DFT results

As measured, NbN (hexagonal epsilon-NbN, P63/mmc) at ambient pressure has a Debye temperature of 738 K (ceramic, 300 K, from elastic constants, ultrasonic interferometry). With DFT-PBEsol, we obtain for δ′-niobium nitride (under an applied pressure of 5 GPa) an elastic Debye temperature θD of 766.6 K.

With DFT-PBEsol, we obtain for Al5P2As2Sb (R3m) an elastic Debye temperature θD of 394.8 K.

With DFT-HSE06, we obtain for BeSr3N2O (P4/mmm) an elastic Debye temperature θD of 366.4 K.

With DFT-PBEsol, we obtain for YRbSTe (R3m) an elastic Debye temperature θD of 237.4 K.

Calculations on Ga4ZnP4S (R3m) with DFT-PBEsol yield an elastic Debye temperature θD of 418.4 K.

Experiment gives NbO (ordered defect NaCl, Pm-3m) a Debye temperature of 657 K (calorimetric, extrapolated to 0 K). With DFT-PBEsol, we obtain for NbO (R-3m) an elastic Debye temperature θD of 627.7 K.

Calculations on Hf2MoSb (P4/mmm) with DFT-PBEsol yield an elastic Debye temperature θD of 286.8 K.

Calculations on Pb3SSe2 (C2/c) with DFT-PBEsol yield an elastic Debye temperature θD of 212.7 K.